[DFT-PBEsol] Si (space group C2/m), (001) in-plane biaxial strain of +0.8%: V/N = 21.1 A^3/atom [lab value: unstrained Si (Fd-3m): volume = 20.02 Å³/atom (300 K, diffraction)]
[DFT-PBE] TiO2 (space group P6222): V/N = 20.0 A^3/atom [lab value: TiO2 (P42/mnm): volume = 10.39 Å³/atom (300 K, diffraction)]
[r2SCAN+D3(BJ)] PbSiO3 (space group Pm-3m): V/N = 10.0 A^3/atom [lab value: PbSiO3 (P2/c): volume = 14.93 Å³/atom (diffraction)]
[DFT-r2SCAN] In4NPAs2 (space group R3m): V/N = 24.4 A^3/atom
[DFT-r2SCAN] indium sodium oxide In3Na5O4 (space group Pmm2), uniaxially strained by -1% along [010]: V/N = 17.7 A^3/atom
[MACE-MPA-0 (machine-learned potential)] SrPbTiSnO6 (space group Pmm2), (001) in-plane biaxial strain of -3%: V/N = 13.5 A^3/atom
[DFT-PBE] tetragonal HfO2: V/N = 11.3 A^3/atom [lab value: HfO2 (P21/c): volume = 11.53 Å³/atom (diffraction)]
[DFT-PBE] gallium aluminum oxide GaAlO3 (space group R-3): V/N = 9.4 A^3/atom
[PET-OMat-S+D3(BJ) (machine-learned potential)] Cd4PTe2Br (space group Pmm2), uniaxially strained by +2.4% along [100]: V/N = 32.4 A^3/atom
[rev-vdW-DF2] AgInClBr (space group Amm2), uniaxially strained by -1.5% along [100]: V/N = 27.8 A^3/atom
[PET-MAD-S 1.6+D3(BJ) (machine-learned potential)] tausonite (SrTiO3), P = 4 GPa: V/N = 11.6 A^3/atom [lab value: SrTiO3 (Pm-3m) at ambient pressure: volume = 11.91 Å³/atom (diffraction)]
[MACE-MPA-0 (machine-learned potential)] niobium zirconium oxide NbZr2O6 (space group P-3m1): V/N = 11.1 A^3/atom
[PBEsol+D3] Ag2Li2OI2 (space group I4/mmm): V/N = 20.4 A^3/atom
[DFT-PBE] indium lithium oxide InLiO (space group P4_222), P = 6 GPa: V/N = 15.6 A^3/atom
[DFT-r2SCAN] Ir-Cu-Al compound IrCu2Al6 (space group P2/m), P = 8 GPa: V/N = 15.4 A^3/atom
[DFT-PBEsol] Fe-Co-Ni compound FeCoNi (space group P3m1): V/N = 10.6 A^3/atom
[non-SCC DFTB (tight binding)] 19H-SiC (space group P3m1), +1% biaxial strain in the (10-10) plane: V/N = 10.7 A^3/atom [lab value: unstrained SiC (P3m1): volume = 10.34 Å³/atom (diffraction)]
[GFN1-xTB (tight binding)] SnSi3CGe3 (space group Pmm2): V/N = 20.1 A^3/atom
[SevenNet-0 (machine-learned potential)] Ni-Pt-Pd compound Ni2PtPd (space group Pmmm): V/N = 13.3 A^3/atom
[DFT-r2SCAN] titanium vanadium nitride Ti3V2N5 (space group Immm): V/N = 9.2 A^3/atom
[DFT-r2SCAN] molybdenum silicide MoSi2 (space group Fm-3m): V/N = 16.5 A^3/atom [lab value: MoSi2 (I4/mmm): volume = 13.42 Å³/atom (diffraction)]
[DFT-PBE] ZnAl2S4 (space group Fd-3m): V/N = 18.3 A^3/atom [lab value: volume = 17.88 Å³/atom (diffraction)]
[PW91] lanarkite (Pb2SO5), (001) in-plane biaxial strain of -1%: V/N = 16.1 A^3/atom [lab value: unstrained Pb2SO5 (C2/m): volume = 15.39 Å³/atom (diffraction)]
[AM05] Ta-Ti-Al compound TaTi2Al6 (space group C222): V/N = 16.4 A^3/atom
[DFT-PBE] rutile-type ZrO2 (space group P4_2/mnm), (001) in-plane biaxial strain of -0.75%: V/N = 12.8 A^3/atom [lab value: unstrained ZrO2 (P21/c): volume = 11.72 Å³/atom (diffraction)]
[MS2] antifluorite Mg2Ge: V/N = 21.6 A^3/atom
[SevenNet-l3i5 (machine-learned potential)] sodium gold nitride NaAu2N (space group P4/mmm): V/N = 21.2 A^3/atom
[DFT-PBE] Mn-Co compound MnCo3 (space group P4/mmm), (001) in-plane biaxial strain of -2%: V/N = 11.4 A^3/atom
[MACE-MPA-0 (machine-learned potential)] vanadium niobium carbide VNbC2 (space group P-6m2): V/N = 10.5 A^3/atom
[DFT-PBEsol] tin tungsten oxide SnWO5 (space group Pm): V/N = 13.6 A^3/atom
[EAM (force field)] sigma-phase Ta2Al, P = 7.5 GPa: V/N = 17.2 A^3/atom
[DFT-PBE] zirconium tantalum niobium nitride ZrTaNbN3 (space group C2/c), uniaxially strained by -0.5% along [001]: V/N = 11.2 A^3/atom